Calculated properties

Crystal  Symmetry  Case  Theory  Remark  E_vac − E_F [eV]  experiment
Hf6N5  C2/m  (110) surface, 4.6 Å film  r2SCAN  -  3.64  -
ScV2  #139  (100) facet, 7.9 Å thick film  r2SCAN  -  3.18  -
MnSn  #191  (10-11) facet, 10.6 Å thick film  optB86b-vdW  -  4.50  -
Co3Pt4Cu  #123  (110) facet, 5.7 Å thick film  r2SCAN  -  5.11  -
Y5Pd4In  P4/mmm  (101) surface, 3.4 Å film  HSE06  -  3.36  -
MgCu5  -  slab model of the (110) surface, ≈10-Å-thick layer, film plane {311} in the underlying cubic frame, outermost Cu exchanged for Au  r2SCAN  -  4.77  -
palladium silicide  #129  (100) facet, 7.4 Å thick film  r2SCAN  -  4.51  Pd2Si (P-62m): work function = 5.1 eV
Pd2CuSn4  #166  (10-11) facet, 11.0 Å thick film  SOGGA  -  4.30  -
ZrIrPtZn  #119  (100) facet, 6.1 Å thick film  MGGAC  -  4.36  -
W2PtPd3  #25  (110) facet, 6.8 Å thick film  r2SCAN+SOC  -  5.14  -
Sc2Ni6Si  -  slab model of the (0001) surface, thickness t ≈ 11 Å (ordered-cell indices), Pd substitution at the outermost Ni sites  HSE06  -  4.33  -
CoNi2Cu  #139  (100) facet, 7.0 Å thick film  r2SCAN  -  4.70  -
Ti5MnIr6  P2/m  (001) surface, 13.2 Å film  r2SCAN  not the ground state  4.48  -
La5P4S  #139  (110) facet, 11.9 Å thick film  r2SCAN  -  2.95  -
CTa2  -  slab model of the (11-20) surface, thickness ≈ 8 Å, Nb substituted for the outermost Ta  PBEsol  -  3.46  -
Na  Im-3m  (111) surface, 9.6 Å film  r2SCAN+D3(BJ)  doubtful: the k-mesh, or the interpolation on it, may be too coarse  2.49  Na (Im-3m): work function = 2.75 eV
Pt4Sn  #87  (100) facet, 9.4 Å thick film  HSE06  -  5.04  -
Tl2CdGeS4  #121  (001) facet, 13.0 Å thick film  LDA  doubtful  5.50  -
CuNb2Se6  #12  nanosheet, 2-layer  r2SCAN+D3(BJ)  -  5.21  -
LaCo4B4  #86  (001) facet, 7.5 Å thick film  HISS  -  3.51  -
CaNi4Si2  #140  (101) facet, 7.6 Å thick film  r2SCAN  -  3.80  -
Co2Cu5  #12  (001) facet, 7.6 Å thick film  r2SCAN+rVV10  -  4.61  -
V3Al  #123  (110) facet, 4.3 Å thick film  LDA  -  4.93  -
ZrTi2Te6  P-31m  sheet, 2 layers  r2SCAN+rVV10  doubtful  5.00  -